CdMgSTe (Pmm2), -0.75% biaxial strain in the (100) plane | revPBE0 | calculated lowest direct bandgap: 2.623 eV
2H-WSe2 (P63/mmc), -1% uniaxial strain along [0001] | HSE06+D3(BJ) | calculated lowest direct bandgap: 1.919 eV [lab value: unstrained WSe2 (P63/mmc): smallest direct gap = 1.62 eV (spectroscopic ellipsometry)]
In2GaAlSb4 (R3m) | WC (remark: doubtful: it includes the strain energy of another functional's geometry) | heat of formation: -0.08 eV/atom
CoSiN2 (P63/mmc), on the lattice of CoCN2 | MACE-MPA-0 (machine-learned potential) (remark: without LO-TO splitting) | highest phonon wavenumber at q = 0 (without LO–TO splitting): 1194 cm-1
KAuO (I4/mmm) | DFT-PBEsol | static k value: 7.0
silicon(IV) bromide (I-42m), at 1 GPa | r²SCAN+D3(BJ) (remark: without LO-TO splitting) | highest phonon wavenumber at q = 0 (without LO–TO splitting): 475 cm-1
ZrTiSb2O (C2/m) | DFT (LDA) | electronic density of states near the Fermi level (within about 0.2 eV): 0.480 states/eV per atom
Y2PdCdAl4 (Amm2) | DFT-PBEsol (remark: without LO-TO splitting) | highest phonon wavenumber at q = 0 (without LO–TO splitting): 376 cm-1
RbLi2BiBr3Cl3 (P1), -0.5% biaxial strain in the (100) plane | MS-PBEl | calculated lowest direct bandgap: 3.938 eV
LuSc3In4 (I4/mmm) | hybrid DFT (HSE06) | average volume per atom: 23.0 Å3/atom
ZrW2B2 (I4/mmm) | TM | electronic density of states near the Fermi level (within about 0.2 eV): 0.305 states/eV per atom
Cd2ZnTe3 (P3m1), -0.5% biaxial strain in the (0001) plane | DFT (r2SCAN) | lowest q = 0 optical phonon frequency ν_opt (minus sign if imaginary): 27.11 cm-1
In3GaSe4 (Cmcm) | DFT (r2SCAN) | average volume per atom: 28.3 Å3/atom
NbSi2C3 (I-4m2) | DFT (r2SCAN) | K_0: 208 GPa
K4PtP2S8 (P-1) | hybrid DFT (HSE06) (remark: without LO-TO splitting) | highest phonon wavenumber at q = 0 (without LO–TO splitting): 608 cm-1
Ti3Mo3Ge2Si (P-62m) | DFT (LDA) | electronic density of states near the Fermi level (within about 0.2 eV): 0.850 states/eV per atom
FeCo4Ni (P3m1) | EAM (force field) | C44: 55.48 GPa | Poisson's ratio (Voigt–Reuss–Hill average): 0.345 | longitudinal sound speed in the polycrystalline material: 5.394 km s⁻¹ | v_t (polycrystal): 2.626 km s⁻¹ | elastic-constant Debye temperature T_D: 393.3 K
AgCuV2O4 (P-6m2) | hybrid DFT (HSE06) (remark: doubtful: it relaxed to a cell whose proportions differ from the given one's by over 8%) | net spin moment: 0.50 μB/atom
KAgO2 (Pmmm) | hybrid DFT (HSE06) | heat of formation: -0.57 eV/atom
ErFe2Si2 (I4/mmm) | hybrid DFT (HSE06) | spin polarisation in the vicinity of the Fermi level: 1.80 % | maximum local spin moment: 2.990 μB
iron monosilicide (Pm-3m), +2% biaxial strain in the (111) plane | DFT-PBEsol (remark: without LO-TO splitting) | highest phonon wavenumber at q = 0 (without LO–TO splitting): 366 cm-1 [lab value: unstrained FeSi (cubic B20, P213): highest zone-centre phonon = 436 cm⁻¹ (Raman scattering)]
RuNi2Si3 (P4/mmm) | MACE-MPA-0 (machine-learned potential) | lowest q = 0 optical phonon frequency ν_opt (minus sign if imaginary): 83.45 cm-1
Ba2Ca3Ge (R-3m) | hybrid DFT (HSE06) (remark: doubtful: the average over energy may be far from the value at the Fermi level itself, and can even change the other way) | electronic density of states near the Fermi level (within about 0.2 eV): 0.600 states/eV per atom
CdZn2Te3 (Cc), +1.5% biaxial strain in the (001) plane | SevenNet-l3i5+D3(BJ) (machine-learned potential) | strain energy per atom: 3.561 meV/atom | average in-plane stress (σ_xx + σ_yy)/2 (tensile > 0): 1.238 GPa